Simulation summary

DFT-r2SCAN gives LiNi2B in R-3m a formation energy of -0.21 eV per atom. DFT-r2SCAN predicts that rhombohedral CaGd2B6C3 in R-3m, rhombohedral has a highest magnetic moment on any atom of 6.91 μ_B, a magnetisation μ_0M of 0.00 T, a magnitude of the spin polarisation of the Fermi-level density of states of 0.0 % and an energy advantage of parallel spin alignment over the best alternative arrangement of -5 meV per magnetic atom. DFT-r2SCAN gives cubic CaRh2In in Fm-3m, cubic a formation energy of -0.48 eV per atom. rev-vdW-DF2 predicts that orthorhombic RbCu2I3 in Cmcm, orthorhombic has a net spin moment of 0.00 μB per atom. DFT-r2SCAN gives orthorhombic Al2O2BrCl in Pmm2, orthorhombic a formation energy of -2.48 eV per atom. DFT-r2SCAN predicts that orthorhombic AuRh(CN)2 in Cmmm, orthorhombic has a calculated band gap of 0.00 eV. r2SCAN+rVV10 predicts that hexagonal Th3ZrSb5 in P63/mcm, hexagonal has a net spin moment of 0.00 μB per atom. DFT-r2SCAN predicts that cubic MnSbTe in P213, cubic has an energy advantage of parallel spin alignment over the best alternative arrangement of 75 meV per magnetic atom. DFT-PBE gives ZnSiF6 in R-3 a mass density of 3.58 g/cm³, an energy relative to the most stable decomposition products of 19 meV atom⁻¹ and an atomization energy per atom of 4.39 eV per atom. r2SCAN+rVV10 predicts that cubic Cu2MgO4 in Fd-3m, cubic has a calculated band gap of 0.59 eV. r2SCAN+rVV10 gives cubic Na3TlBr4 in Pm-3m, cubic a calculated band gap of 2.11 eV. r2SCAN+D4 predicts that GeCl2F2 in P21/c has a net spin moment of 0.00 μB per atom. DFT-PBE gives A15 Ti3Ir in Pm-3n, cubic a net spin moment of 0.00 μB per atom. DFT-r2SCAN gives hexagonal K2W3Mo3S6 in P-6, hexagonal a net spin moment of 0.00 μB per atom. r2SCAN+rVV10 predicts that ZrBr in P-6m2 has a formation energy of -1.12 eV per atom. DFT-r2SCAN gives Rh8B in Cmcm a volume of 13.0 Å³ per atom. r2SCAN+rVV10 predicts that monoclinic GdCCl in C2/m, monoclinic has a net spin moment of 0.00 μB per atom. r2SCAN+U+rVV10 gives hexagonal FeCl3 in P63/mcm, hexagonal a net spin moment of 0.00 μB per atom. HSEsol predicts that RbHgSb in P-6m2 has a volume of 36.5 Å³ per atom. In experiments on ScB2 (P6/mmm), the Young's modulus is 480 GPa (experiment quoted from Levchenko et al.). DFT-PBE predicts that AlB2-type ScB2 has a shear modulus G of 195 GPa and a modulus of elasticity in tension of 437 GPa. DFT-r2SCAN predicts that orthorhombic Th2PtSi3 in C2221, orthorhombic has a mass density of 9.86 g/cm³, an energy relative to the most stable decomposition products of -38 meV atom⁻¹, an atomization energy per atom of 6.31 eV per atom and a DOS at the Fermi level of 0.35 per eV per atom. DFT-PBE predicts that triclinic CsInSnS4 in P-1, triclinic has a volume of 30.4 Å³ per atom. DFT-r2SCAN predicts that monoclinic LaNi3CuAl in P2/m, monoclinic has a formation energy of -0.37 eV per atom. DFT-r2SCAN predicts that Ca5Ag3 in I4/mcm has a net spin moment of 0.00 μB per atom.